At the r2SCAN meta-GGA level, Pb3Bi2S6 [Cmcm, #63] shows a cell volume per atom of 26.3 Å^3/atom. In the lab, it shows a volume of 25.89 Å³/atom (diffraction).

At the rVV10 level, C15 ZrFe2 [Fd-3m, #227] shows a formation energy from the elements of -0.29 eV per atom. In the lab, it shows a formation enthalpy of -75 kJ/mol, or -0.26 eV/atom.